Computed values

| Formula | Space group | Case | Method | Remark | Computed electronic band gap [eV] | experiment |
|---|---|---|---|---|---|---|
| Cu3Au-type SnPd3 | - | (001) biaxial strain, ε∥ = -3%, ε⊥ = 0 | vdW-DF-C09 | - | 0.00 | - |
| intermetallic VCo4Ga3 | Cmmm, orthorhombic | ordering with Cmmm symmetry, 33% of pairs unlike | r2SCAN+rVV10 | - | 0.00 | - |
| In3Ga2As2Sb3 | Cm | on the lattice of In3Al2As2Sb3 | r²SCAN | - | 0.00 | - |
| Al4Na4As3P | P1, triclinic | constrained to the Na4In4As3P lattice | sX-LDA | - | 0.30 | - |
| C2H6Se6 | P21/c, monoclinic | at a pressure of 6 GPa | LDA | - | 0.00 | - |
| CoPtNi2Si4 (cobalt platinum nickel silicide) | Fmm2, orthorhombic | ordering with I4mm symmetry, 100% of pairs unlike | HISS | - | 0.00 | - |
| Ba4CuAuSb2 (barium copper gold antimonide) | P4/mmm, tetragonal | constrained to the Ba4CuAuAs2 lattice | HSE12s | - | 0.49 | - |
| K2TaAlO6 (potassium tantalum aluminum oxide) | Fm-3m, cubic | - | HISS | - | 0.00 | - |
| BiZnMg3CsAs2 | Pmm2, orthorhombic | - | GGA-PBEsol | - | 0.39 | - |
| Pb3HgTe4 (lead mercury telluride) | P-1, triclinic | ordered, space group P-1 | r²SCAN | doubtful: a label or description may not fit the structure that was computed | 0.25 | - |
| Al3BN2Sb2 | Pm | - | rVV10 | - | 0.00 | - |
| MnSi (manganese silicide) | Pm-3m, cubic | - | GW (G0W0@PBE) | - | 0.00 | MnSi (P213): band gap 0 eV (a metal, no gap) |
| intermetallic Sr5Ag | P4/mmm, tetragonal | (100) biaxial strain, ε∥ = +2%, ε⊥ = 0 | HSE | - | 0.00 | - |
| Hf3Zr6Ti3Fe2Se4 | P31m | at 6 GPa | HSE12+SOC | - | 0.00 | - |
| GdKS2 | R-3m | - | HSE | - | 2.95 | GdKS2 (R-3m): band gap 3.76 eV (doped, band edge in photoluminescence excitation) |
| CuV2Se6 (copper vanadium selenide) | C2/m, monoclinic | constrained to the CuNb2Se6 lattice | rev-vdW-DF2 | - | 0.00 | - |
| double perovskite TaYSr2O6 | - | at a pressure of 8 GPa | MS-PBEl | - | 4.28 | TaYSr2O6 (P21/c) at ambient pressure: optical gap 4.7 eV (at room temperature, from the onset of optical absorption) |
| Cu2CdGeTe4 | I-42m | - | HSE | - | 0.75 | - |
| In2Ga3As2Bi3 | Imm2, orthorhombic | under biaxial strain of -1.5% in the (001) plane | SOGGA | - | 0.00 | - |
| Sr3V2O8 (strontium vanadium oxide) | R-3m, rhombohedral | (10-10) biaxial strain, ε∥ = +2%, ε⊥ = 0 | GGA-PBEsol | - | 3.54 | unstrained Sr3V2O8 (rhombohedral, R-3m): optical gap 3.85 eV (fundamental absorption boundary, optical absorption) |
| orthorhombic NiGe | Pnma | +2.4% shear strain between [100] and [001] | SOGGA11 | - | 0.00 | - |
| Ag2Li2TiS4 (silver lithium titanium sulfide) | I-42m, tetragonal | - | HSE | - | 2.94 | - |
| Sr2RuFeO6 (strontium ruthenium iron oxide) | C2/m, monoclinic | under uniaxial strain of +0.5% in the [100] direction | GGA-PBEsol | - | 0.00 | - |
| AgZnNbO4 (silver zinc niobium oxide) | C2, monoclinic | ordered, space group I-4 | AM05 | - | 2.14 | - |
| intermetallic CeIr3 | R-3m, rhombohedral | - | GGA-PBEsol | - | 0.00 | band gap 0 eV (a metal, no gap) |
| Nb6MnIn | Pm-3 | - | GGA-PBEsol | - | 0.00 | - |
| K4CdCl6 (potassium cadmium chloride) | R-3c, rhombohedral | (0001) biaxial strain, ε∥ = +3%, ε⊥ = 0 | r²SCAN | - | 4.66 | - |
| HfSn4S4Se6 | P3m1, trigonal | - | r²SCAN | - | 1.02 | - |
| intermetallic Fe7Co5PtNi | P4mm, tetragonal | at a pressure of 10 GPa | OFR2 | - | 0.00 | - |
| Ca2C (calcium carbide) | Fm-3m, cubic | - | sX-LDA | - | 0.53 | - |
| In2Ga2SnO8 (indium gallium tin oxide) | C2/m, monoclinic | - | evGW0@r2SCAN | - | 3.29 | - |
| LiCdPS4 | I-4 | - | GW (G0W0@HSE06) | - | 4.91 | - |